Calculated properties

MgLaCu2Al [I-4m2]; optB88-vdW; formation enthalpy -0.30 eV atom⁻¹
MgZn2O3 [I-4m2], at a pressure of 2 GPa; DFT-PBEsol; theoretical direct band gap 1.405 eV; vs experiment: MgZn2O3 (alloy, P63mc): band gap 3.99 eV (film, optical transmission)